First-principles data

We ran r2SCAN meta-GGA on orthorhombic HgTl₂S₂ in Pbca and found that its atomic volume is 31.4 Å3/atom.
We ran DFT (PBE) on tetragonal Al₈Zn₄Ca in I4/mmm and found that its atomic volume is 17.4 Å3/atom.
In the lab, HgF2 (Fm-3m) shows a volume of 14.17 Å³/atom (diffraction). When HgF2 in Fm-3m is calculated with r²SCAN+D4, the atomic volume is 14.1 Å3/atom.
We ran r2SCAN meta-GGA on tetragonal SnAuSrLiP in P4/nmm and found that its atomic volume is 21.9 Å3/atom.
In experiments on Zr3Rb4Se14 (C2/c), the volume is 29.84 Å³/atom (153 K, diffraction). We ran r²SCAN+rVV10 on monoclinic Zr₃Rb₄Se₁₄ in C2/c and found that its atomic volume is 31.0 Å3/atom.
When SrIr2Si2 in I4/mmm is calculated with r²SCAN+rVV10, the atomic volume is 17.6 Å3/atom.
We ran r²SCAN+rVV10 on Tl2GeAs2 in Ibam and found that its atomic volume is 27.4 Å3/atom.
We ran r2SCAN meta-GGA on RbSb3O4Cl2 in Amm2 and found that its atomic volume is 19.7 Å3/atom.
We ran rev-vdW-DF2 on hexagonal HfBr₃ in P6₃/mcm and found that its atomic volume is 30.2 Å3/atom.
We ran HSE06 hybrid DFT on Nowotny–Juza CdLiP and found that its atomic volume is 18.8 Å3/atom.
We ran r²SCAN+rVV10 on monoclinic CaI₂O₆ in P2₁/c and found that its atomic volume is 15.3 Å3/atom.
When tetragonal AlAg₂Ti₂ in I4/mmm is calculated with r2SCAN meta-GGA, the atomic volume is 16.7 Å3/atom.
When tetragonal ZnCaSb₂ in P4/nmm is calculated with r²SCAN+rVV10, the atomic volume is 25.3 Å3/atom.
We ran r2SCAN meta-GGA on rhombohedral Ti₂ZnPbO₆ in R3 and found that its atomic volume is 11.5 Å3/atom.
When rhombohedral MnBiO₃ in R3c is calculated with r2SCAN meta-GGA, the atomic volume is 12.3 Å3/atom.
We ran HSE06+D3 on WMo2Te6 in P-6m2 and found that its atomic volume is 25.4 Å3/atom.